Simulation summary

r2SCAN gives RhPdAuSn (F-43m) a formation enthalpy of -0.29 eV atom⁻¹.
r2SCAN gives Hf4ZrN4 (I4/m) an interband ε2 at 0.5 eV of 52, an interband ε2 at 0.75 eV of 50, an interband ε2 at 1 eV of 41, an interband ε2 at 1.25 eV of 29, an interband ε2 at 1.5 eV of 23 and an interband ε2 at 2 eV of 21.
r2SCAN gives Mg2NbPt3Bi3 (Cc) a NN Nb–Pt separation of 2.64 Å, a NN Pt–Bi separation of 2.77 Å and a NN Mg–Pt separation of 2.80 Å.
r2SCAN gives Zr2CoNi (P-1) a C45 of -2.6 GPa, a C46 of -1.6 GPa and a C56 of -20.9 GPa.
r2SCAN+U gives Ba2NiReO6 (Fm-3m) an interband ε2 at 3 eV of 0.79 and an interband ε2 at 5 eV of 1.6.
r2SCAN with spin–orbit coupling predicts that SnP2O6 (Pbca) has a spin-orbit-induced spin splitting in the valence band of 0.00 meV, a spin-splitting parameter α of the valence band of 0.00 eV Å, a magnitude of the conduction-band spin splitting of 0.00 meV and a conduction-band spin-splitting constant α of 0.00 eV Å.
r2SCAN predicts that BaCa4Cu2N4 (P4/ncc) has a formation enthalpy of -0.77 eV atom⁻¹.
r2SCAN+rVV10 gives C13H16FN5O2S2 (P-1) an average electron effective mass of 17.00 m₀.
r2SCAN gives MgCu2As2 (I4/mmm) an abs. cross section per particle volume (small sphere in water, 400–700 nm) of 16 μm²/μm³ and an abs. cross section per particle volume (small sphere in water, 700–1350 nm) of 7.8 μm²/μm³.
r2SCAN+rVV10 gives SrBi2Se4 (Cmcm) an incompressibility of 54 GPa.
r2SCAN+rVV10 predicts that Tl2AgSbCl6 (P21/c) has an average net Bader charge per Tl atom of 0.78 e, an average net Bader charge per Ag atom of 0.65 e, an average net Bader charge per Sb atom of 1.67 e and an average net Bader charge per Cl atom of -0.65 e.
r2SCAN+rVV10 predicts that C5H4MnN2O5 (P2_1) has a valence-band hole effective mass at an angle of 6° to a of 27 m₀.
r2SCAN shifted to the HSE06 gap predicts that Cs3LaF7 (Cm) has a real part of the refractive index for E ∥ b at 589 nm of 1.04, a n (λ = 589 nm, E at 18° to a) of 1.45 and a 589 nm refractive index for polarization 18° off the c-axis of 1.65.
r2SCAN+rVV10 gives CsK2BSe3 (Pmmn) an average electron effective mass of 0.45 m₀.
r2SCAN predicts that Y8BSe3S4 (R-3m) has an incompressibility of 87 GPa.
r2SCAN gives Sc3Pd5 (Cmmm) a N(EF) of 0.50 per eV per atom.
r2SCAN gives Ce8TaS17 (C2/m) an average net Bader charge per Ce atom of 1.97 e, an average net Bader charge per Ta atom of 2.26 e and an average net Bader charge per S atom of -1.06 e.
r2SCAN gives ZrRh3Si2 (C2/m) a ⟨ε2^inter⟩ (800–2500 nm) of 35.
r2SCAN+rVV10 gives C7H9CuIN (C2/c) a formation enthalpy of -0.10 eV atom⁻¹.
r2SCAN gives Tm2RuB6 (Pbam) a Re εr at 633 nm wavelength of 15 and an ε2 at 633 nm of 18.
r2SCAN predicts that Nb6MoSn (Pm-3) has a CIE L* of 83, a redness (a*) of 0.00, a CIELAB yellow-blue coordinate b* of 3 and a chroma (C*ab) of 3.
r2SCAN gives SrZrO3 (R-3) a cell volume per atom of 15.0 Å3/atom. When SrZrO3 (Pnma) is measured, the volume is 13.79 Å³/atom (diffraction).
r2SCAN+rVV10 predicts that BaSrAs (P2_1/m) has a slope of ln(magnetic moment) vs. ln(volume) of -0.31 and a bulk modulus of 13.7 GPa.
r2SCAN shifted to the HSE06 gap gives CsC4O3N2H4I (P-1) a n (λ = 589 nm, E at 18° to a) of 1.58, an index of refraction at 589 nm along a principal axis tilted 54° from b of 1.74 and a 589 nm refractive index for polarization 26° off the c-axis of 1.80.
r2SCAN+rVV10 shifted to the HSE06 gap gives S4I2O15 (P1) a n (λ = 589 nm, E at 47° to a) of 1.69, an index of refraction at 589 nm along a principal axis tilted 15° from b of 1.95 and a 589 nm refractive index for polarization 37° off the c-axis of 1.99.
r2SCAN gives LaNi4Ag (P-6m2) a cell volume per atom of 15.4 Å3/atom.
r2SCAN gives Nb4AlSnC2 (P-6m2) a CIE L* of 74, a redness (a*) of 0.00, a CIELAB yellow-blue coordinate b* of -2 and a chroma (C*ab) of 2.
r2SCAN gives Ca2Rh4AgSb3 (P-4m2) an intraband plasma frequency of 3.58 eV, an rms electron group velocity at EF of 4.19 ×10⁵ m/s, a ρ0 × λ of 17.6 ×10⁻¹⁶ Ω m², a minimum plasma energy ħω_p of 3.40 eV, a largest principal value of ωp of 3.67 eV and a product of resistivity and electron mean free path along the most favourable axis of 16.2 ×10⁻¹⁶ Ω m².
r2SCAN+U gives Cs2ZnCoO4 (Fddd) a computed Eg of 1.71 eV.
r2SCAN gives HfZr2Au (P4/mmm) a N(EF) of 0.68 per eV per atom.
HSE06 predicts that Hg2GaBr (P2_1/m) has a computed Eg of 0.00 eV.
r2SCAN predicts that La2Rh2Ga3 (C2/m) has an unscreened Drude plasma energy of 3.85 eV, a minimum unscreened plasma energy over polarizations of 3.28 eV, a lowest volume plasmon energy Ep of 13.24 eV, a plasmonic figure of merit −ε′/ε″ at 633 nm of 0.09, a fraction of incident sunlight absorbed by an opaque specimen of 43 % and a fraction of daylight transmitted by a 10-nm-thick film of 26 %.